Simulation summary

formula, symmetry, case, experiment, method, remark, result
C34H44, P-1, at 1.5 GPa, "C34H44 (P-1) at ambient pressure: volume 8.63 Å³/atom (223 K, diffraction)", r2SCAN+D3(BJ), -, cell volume per atom 7.4 Å³/atom
Ni5FeAs, P4/mmm, -, -, LAK, -, density of states within about 0.2 eV of the Fermi energy 0.513 states/eV per atom; spin polarisation in the vicinity of the Fermi level -35.59 %; largest local spin magnetic moment μ_spin 3.394 μ_B
TiHfAsB, P6_3mc, -, -, OFR2, -, calculated band-gap energy 0.00 eV
CoCrMn14, P4/mmm, -, -, r2SCAN-L, -, density of states within about 0.4 eV of the Fermi energy 1.430 states/eV per atom
Na2Se5, C2/m, +0.75% shear strain between [001] and [010], -, evGW0@r2SCAN, -, calculated min. direct gap 1.848 eV; median optical transition energy E_med 3.704 eV
Ga6As5Sb, Pm, -, -, DFT (r2SCAN), -, ρ 5.329 g/cm³; mean nearest-neighbour distance 2.465 angstrom; cell length a 7.041 angstrom; b 4.066 angstrom; cell length c 9.956 angstrom; lattice parameter β (conventional cell) 90.04 °
Ni2PdNbSi4, Pm, -, -, SevenNet-l3i5 (machine-learned potential), -, cell volume per atom 13.6 Å³/atom
Ti3In, P4/mmm, -, -, hybrid DFT (HSE06), doubtful: the cell is unstable against strain in DFT, bulk modulus K 119 GPa
P4SO6, P2_1/c, at 3 GPa, -, r2SCAN+D3(BJ), -, calculated min. direct gap 3.205 eV
SnIn3Au8, R3m, -, -, DFT (r2SCAN), -, density of states within about 0.4 eV of the Fermi energy 0.369 states/eV per atom
KCdInCl6, P312, -, -, PET-MAD-S 1.6+D3(BJ) (machine-learned potential), -, enthalpy of formation -1.66 eV/atom
Zn2Mg3Se2Te3, Imm2, -, -, optPBE-vdW, -, enthalpy of formation -0.84 eV/atom